Calculated properties

ZrSSe, freestanding sheet, in the unit cell of PtSSe by rSCAN -> electron affinity 5.3 eV
rock-salt YAs (space group Fm-3m) by DFT (PBE) (remark: without LO-TO splitting) -> top optical phonon 177 cm-1
tetragonal ordered Hf$_{0.5}$Ti$_{0.5}$O$_2$ (space group P-4m2) by PBEsol+U -> theoretical smallest direct gap 2.659 eV
rhombohedral CoCuSi$_4$ (space group R-3m) by AM05 -> density of states within about 0.2 eV of the Fermi level 0.274 states/eV per atom
hexagonal Cs$_2$Zn$_3$N$_2$Se (space group P6/mmm), at 1.5 GPa by DFT (PBE) -> volume 29 Å³/atom
tetragonal PbSnO$_3$ (space group P4mm) by r2SCAN+rVV10 -> volume 14 Å³/atom; vs measured: PbSnO3 (Fd-3m): volume = 15.39 Å³/atom (diffraction)
tetragonal CuBi$_2$ (space group I4/mmm), in the unit cell of CuIn$_2$ by PBE+D3(BJ) -> mean distance to the nearest neighbour 2.826 Å, mean distance from the Bi site to its 13 nearest neighbours 3.155 Å
orthorhombic SrLuCuS$_3$ (space group Cmcm) by DFT (PBEsol) -> lattice constant a 3.849 Å, lattice constant b 12.82 Å, lattice constant c 9.896 Å, density 5.745 g/cm³, mean distance to the nearest neighbour 2.475 Å; vs measured: a = 3.91, b = 12.942, c = 10.019 Å (polycrystal, powder X-ray diffraction, on the paper's own axes)
orthorhombic VTaO$_4$ (space group Cmmm), +1% equibiaxial strain in (100) by DFT (PBE) -> lattice constant a 6.592 Å, lattice constant b 6.809 Å, lattice constant c 3.066 Å, density 7.139 g/cm³, mean distance to the nearest neighbour 2.006 Å, shortest distance from V to its first shell of neighbours 2.011 Å
orthorhombic tridymite (SiO$_2$) (space group C222$_1$), shear strain of +1.12% between the [001] and [010] directions by DFT (PBE) -> energy relative to the unstrained cell 0.229 meV/atom, shear stress 0.410 GPa
rhombohedral GaBP$_2$ (space group R3m), +0.5% uniaxial deformation along [0001] by DFT (PBEsol) -> lattice constant a 3.506 Å, lattice constant c 17.67 Å, density 3.774 g/cm³, mean distance to the nearest neighbour 2.071 Å, shortest distance from B to its first shell of neighbours 1.962 Å, longest distance from B to its first shell of neighbours 2.113 Å
VOBr, freestanding sheet by WC -> net moment 0.7 μB/atom
half-Heusler HfNiPb by DFT (PBE) -> bulk modulus 114 GPa
rhombohedral Li$_2$TaSbO$_6$ (space group R3), +1.2% equibiaxial strain in (11-20) by DFT (PBEsol) (remark: doubtful) -> mean electron mass 0.67 m_e
trigonal EuIr$_2$P$_2$ (space group P3$_2$21) by PBE+U -> lattice constant a 6.747 Å, lattice constant c 7.127 Å; vs measured: a = 6.671, c = 7.055 Å
trigonal Cd$_5$HgZn$_2$Se$_8$ (space group P3m1), -1% uniaxial deformation along [0001] by SevenNet-l3i5+D3(BJ) (machine-learned potential) -> volume 27 Å³/atom
hexagonal ZnTe (space group P6$_3$mc), +2% equibiaxial strain in (0001) by DFT-LDA -> energy relative to the unstrained cell 6.800 meV/atom, mean in-plane stress, positive in tension 1.898 GPa
rhombohedral InGaO$_3$ (space group R3c), -0.8% equibiaxial strain in (11-20) by HSE06@PBE -> theoretical band gap 3.4 eV; vs measured: unstrained InGaO3 (β-Ga2O3 type, C2/m): band gap = 3.3 eV (approximate)
laitakarite (Bi$_4$Se$_3$) (space group R-3m), -0.8% equibiaxial strain in (0001) by PET-OMAD-S+D3(BJ) (machine-learned potential) -> volume 28 Å³/atom; vs measured: unstrained Bi4Se3 (R-3m): volume = 30.08 Å³/atom (diffraction)
Fe2GaO4 (space group Imma), -2.4% biaxial strain in the (001) plane by DFT (PBE) -> lattice constant a 5.693 Å, lattice constant b 5.885 Å, lattice constant c 8.767 Å, density 5.550 g/cm³, mean distance to the nearest neighbour 1.951 Å, shortest distance from O to its first shell of neighbours 1.895 Å
CSi2N4 (space group P21/m) by DFT (PBEsol) -> shortest distance from Si to its first shell of neighbours 1.706 Å, longest distance from Si to its first shell of neighbours 1.752 Å
cubic MgCdGa$_4$O$_8$ (space group F-43m) by DFT (PBE) -> volume 11 Å³/atom
orthorhombic Na$_2$ZnPbO$_4$ (space group C222$_1$) by DFT (PBEsol) -> hole mass (harmonic mean over directions) 0.954 m_e
In2AlAs2Sb (space group Imm2), +1.2% biaxial strain in the (010) plane by PET-OMat-S (machine-learned potential) -> volume 30 Å³/atom
tetragonal perovskite BaTiO$_3$ by hybrid DFT (HSE06) -> theoretical smallest direct gap 3.802 eV; vs measured: smallest direct gap = 3.05 eV (298 K, optical absorption)
monoclinic TaVMoO$_8$ (space group Cm), +2% uniaxial deformation along [001] by DFT (r2SCAN) -> hole mass (harmonic mean over directions) 2.453 m_e, energy relative to the unstrained cell 1.805 meV/atom, uniaxial stress, positive in tension 2.031 GPa
cubic Mg$_4$N (space group Pm-3m) by DFT (PBEsol) -> density 2.193 g/cm³, mean distance to the nearest neighbour 2.373 Å, lattice constant a 4.383 Å, mean distance from the Mg site to its first shell of neighbours 2.797 Å
tetragonal Ba$_2$ZnN$_2$ (space group I4/mmm), -3% equibiaxial strain in (100) by DFT (PBEsol) -> lattice constant c 12.43 Å, density 5.815 g/cm³, mean distance to the nearest neighbour 2.087 Å, longest distance from Ba to its first shell of neighbours 2.912 Å, strain normal to the (100) plane 2.536 %; vs measured: unstrained Ba2ZnN2 (I4/mmm): a = 4.152, c = 13.055 Å (diffraction)
trigonal Si$_3$C (space group P3m1), +2.4% equibiaxial strain in (0001) by DFT (r2SCAN) -> volume 16 Å³/atom
trigonal ordered Cd$_{0.875}$Zn$_{0.125}$Se (space group P3m1), shear strain of +1.2% between the [11-20] and [0001] directions by PET-OMat-S (machine-learned potential) -> energy relative to the unstrained cell 0.182 meV/atom, shear stress 0.171 GPa
SrCaZr2O6 (space group Cmmm) by DFT (r2SCAN) -> lattice constant a 8.049 Å, lattice constant b 8.118 Å, lattice constant c 4.160 Å, density 4.963 g/cm³, mean distance to the nearest neighbour 2.179 Å
Pb2FeBiO6 (space group Fm-3m), at 4 GPa by r2SCAN+rVV10 -> theoretical band gap 0.0 eV